DFT results

PBE predicts that HfVN2 in P-6m2 has a mean atomic volume of 10 Å³/atom.

rev-vdW-DF2 predicts that a sheet of SnGeSSe in Pmc21 (1 layer) has an energy of cleavage of 0.5 J m⁻².

PBEsol gives a 2D sheet of Sn3PbS2Se2 (remark: doubtful) an electron affinity χ of 3.1 eV.

PBE gives silver incorporated on the magnesium sublattice in NiAs-type MgS (substitution level 1/18) (remark: doubtful) a net spin magnetization integrated over the cell of 0.992 Bohr magnetons and a max. atomic spin moment ms of 0.222 Bohr magnetons.

r2SCAN predicts that CdHgTe2(11-20) in P3m1 (d_slab = 4.6 Å) has a γ_surf of 0.2 J m⁻².

PBEsol gives InGa3As3Sb(010) in Cm (d_slab = 4.2 Å) a γ_surf of 0.5 J m⁻².

PBE+D3(BJ) gives a neutral native tin interstitial in TiSnSe4 in P3m1 (24 atoms/cell) a max. atomic spin moment ms of 0.061 Bohr magnetons.

PBE+D3(BJ) gives chlorine incorporated on the selenium sublattice (3-fold site) in rhombohedral Bi2Se3 (4.76% Cl doping, -1% biaxial strain in the (0001) plane) a calculated max. energy gap near EF of 0.331 eV and a calculated energy separation between the highest filled and lowest empty states of 0.000 eV. In the lab, undoped Bi2Se3 (trigonal layered, R-3m) shows a band gap of 0.2 eV (optical measurement).

r2SCAN gives Ni2Ge(010) in Pnma (d_slab = 3.8 Å) a DOS near EF (about ±0.2 eV) of 1.068 states/eV per atom.

PBE predicts that the neutral scandium vacancy in B2 ScCu (32-atom cell, Cu-rich growth conditions) has a defect formation energy of 1.8 eV.

LDA gives bcc Fe(111) in Im-3m (d_slab = 8.9 Å) (remark: doubtful: it includes the strain energy of another functional's geometry) a γ_surf of 3.5 J m⁻². When Fe (δ, Im-3m) is measured, the mean surface energy is 2.08 J/m² (solid at melting point).

LDA predicts that the neutral silicon vacancy (site 3 of 4) in SnSi4C5 in Cm (30-atom supercell, referenced to the pure elements) (remark: doubtful: it includes the strain energy of another functional's geometry) has a defect formation energy of 8.1 eV.